First-principles data

Calculations on a (010)-oriented surface of CoAgAs4 (P2_1/c) (12.0 Å thick) with DFT (PBE) yield a surface energy of 0.48 J m-2.
Calculations on ScInGaAlO6 (Cm) with MACE-MPA-0 (machine-learned potential) yield an E_form of -2.54 eV per atom.
When TiO2 (rutile, P42/mnm) is measured, the mean surface energy is 2.2 J/m² (calorimetry). With DFT (PBE), we obtain for a (001)-oriented surface of TiO2 (titanium dioxide) (Pnma) (4.5 Å thick) (remark: doubtful: it includes the strain energy of another functional's geometry) a surface energy of 0.65 J m-2.
Experimentally, Al (Fm-3m) has a volume of 16.41 Å³/atom (diffraction). Calculations on dhcp aluminum (P6_3/mmc) with DFT (PBE) yield an atomic volume of 16.5 Å³ per atom.
With PBE+D3(BJ), we obtain for a substitutional Bi impurity at the Mo site (Bi_Mo) (site 2 of 2) in NbMo3Se8 (Imm2) (site fraction 1/6) a lattice constant a of 3.411 Å, a cell length b of 25.24 Å, a c-axis length of 5.865 Å, a mean dopant-site bond length (CN = 6) of 2.778 Å and a ΔV_atom/V_atom of 5.746 %.
Calculations on a (010)-oriented surface of M'-yttrium tantalate (P2/c) (5.5 Å thick) with PET-MAD-S 1.6 (machine-learned potential) yield a surface energy of 0.80 J m-2.
With revPBE, we obtain for PtIrSi2 (Pmn2_1) a DOS near EF (about ±0.4 eV) of 0.150 states/eV per atom.
Calculations on TiVC2 (P4/mmm) with PET-OMAD-S (machine-learned potential) yield a Hill shear modulus of 171.1 GPa, a Young's modulus (Voigt–Reuss–Hill average) of 419.1 GPa, a C11 of 478.8 GPa, a C12 of 176.4 GPa, a C13 of 102.3 GPa and a C33 of 561.9 GPa.